[DFT-r2SCAN] Au2Cd2Np [C2/m]: V/N = 22 A^3/atom
[DFT-r2SCAN] GdIrSn [P-62m]: V/N = 21 A^3/atom
[DFT-PBEsol] ReRh2Pt [P4mm]: V/N = 14 A^3/atom
[DFT-r2SCAN] ZrAl3-type MgPd3: V/N = 15 A^3/atom
[DFT-r2SCAN] Ca2NiPt [Pm-3m]: V/N = 20 A^3/atom
[r2SCAN+rVV10] I3N2NaSr4 [R-3m]: V/N = 27 A^3/atom
[DFT-r2SCAN] Ag3Sb [Pmmn]: V/N = 20 A^3/atom [lab value: volume 19.03 Å³/atom (diffraction)]
[r2SCAN+rVV10] F3OTa [Cmcm]: V/N = 13 A^3/atom
[DFT-r2SCAN] Ba2O6PbZr [Fm-3m]: V/N = 15 A^3/atom
[DFT-r2SCAN] Co5Ir3P4 [P-42m]: V/N = 12 A^3/atom
[r2SCAN+rVV10] FTl [Pbcm]: V/N = 20 A^3/atom [lab value: volume 21.68 Å³/atom (diffraction)]
[DFT-r2SCAN] Cu2Li2Lu2P3 [R-3m]: V/N = 16 A^3/atom
[DFT-r2SCAN] B7Na3O12 [I-43d]: V/N = 11 A^3/atom [lab value: B7Na3O12 (P-1): volume 10.55 Å³/atom (diffraction)]
[DFT-r2SCAN] GaAlO3 [R3c]: V/N = 9 A^3/atom
[DFT-r2SCAN] B8Bi2O15 [P-1]: V/N = 12 A^3/atom [lab value: volume 12.05 Å³/atom (293 K, diffraction)]
[rev-vdW-DF2] CaCl6Ti [R-3]: V/N = 25 A^3/atom
[DFT-r2SCAN] PrPtSc [I4/mmm], without spin polarization: V/N = 24 A^3/atom
[DFT-r2SCAN] AsErSe [Pnma]: V/N = 22 A^3/atom
[DFT-r2SCAN] F2Mg2Pt [P-3m1]: V/N = 14 A^3/atom
[DFT-r2SCAN] Ni31Si12 [P321]: V/N = 11 A^3/atom [lab value: volume 11.01 Å³/atom (diffraction)]
[DFT-r2SCAN] Fe6Ga3Ge2Mn3 [Pmm2]: V/N = 13 A^3/atom
[DFT-PBE] CsCl-type HfOs: V/N = 17 A^3/atom [lab value: volume 16.99 Å³/atom (diffraction)]
[DFT-r2SCAN] Gd2Ir6C [Fm-3m]: V/N = 15 A^3/atom
[DFT-r2SCAN] As2U [P4/nmm]: V/N = 22 A^3/atom [lab value: volume 21.15 Å³/atom (diffraction)]
[r2SCAN+rVV10] AuCsCu2S2 [C2/m]: V/N = 27 A^3/atom
[r2SCAN+rVV10] Hf2N2Te [Immm]: V/N = 19 A^3/atom
[DFT-r2SCAN] Cs2Nb2B2O9 [Cm]: V/N = 16 A^3/atom
[r2SCAN+D4] BiO3Sc [R-3]: V/N = 15 A^3/atom [lab value: BiO3Sc (C2): volume 13.73 Å³/atom (diffraction)]
[DFT-PBEsol] Nb3NiSi3 [Immm]: V/N = 15 A^3/atom
[DFT-r2SCAN] CaMgSi2O6 [P-1]: V/N = 12 A^3/atom [lab value: CaMgSi2O6 (C2/c): volume 10.98 Å³/atom (diffraction)]
[r2SCAN+rVV10] BeKSb [P6_3/mmc]: V/N = 27 A^3/atom
[r2SCAN+rVV10] AlNSiTh [P4/nmm]: V/N = 19 A^3/atom